Calculated properties

chromium rhodium sulfide Cr3RhS6 (P-1) by PBE → largest local moment 2.53 μ_B, saturation magnetization 0.00 T, energy gain of the FM state over the most stable alternative spin configuration -20 meV per magnetic atom
potassium scandium indium telluride KSc2InTe4 (R-3m) by HSEsol → computed E_gap 0.56 eV
(AsCl3)(AsOCl3) (P-1) by r2SCAN+rVV10 → ΔHf -0.86 eV/atom
Sm4Sc22Au7 intermetallic (R-3) by r2SCAN (remark: 4f moments left out; the magnetic order is undecided) → largest local moment 0.32 μ_B, saturation magnetization 0.02 T, modulus of the electron spin polarization P(EF) 25 %
Sr2Ir3Zn14 (R-3m) by r2SCAN → cell volume per atom 16.5 Å³ per atom
copper magnesium oxide Cu2MgO4 (P-1) by r2SCAN → magnetization M 0.00 μ_B/atom
CrSiP2N6 (C2/c) by r2SCAN → magnetization M 0.00 μ_B/atom
YOCl (R-3m) by r2SCAN+rVV10 → cell volume per atom 19.2 Å³ per atom; vs experimental value: YOCl (P4/nmm): volume = 16.75 Å³/atom (diffraction)